Simulation summary

1. ordered Ta0.25Nb0.75Se2 (No. 10): GFN1-xTB (tight binding) average volume per atom 18 Å³/atom
2. RbCuO (No. 139), relaxed from I4/mmm: GGA-PBEsol average volume per atom 21 Å³/atom; vs experiment: volume 22.04 Å³/atom (diffraction)
3. LiLaVO4 (No. 129), ferromagnetic: r2SCAN+rVV10 (remark: doubtful: it relaxed to a cell whose proportions differ from the given one's by over 8%) average volume per atom 12 Å³/atom
4. SnSb2Te4 (No. 166): rev-vdW-DF2 average volume per atom 33 Å³/atom; vs experiment: volume 31.94 Å³/atom (diffraction)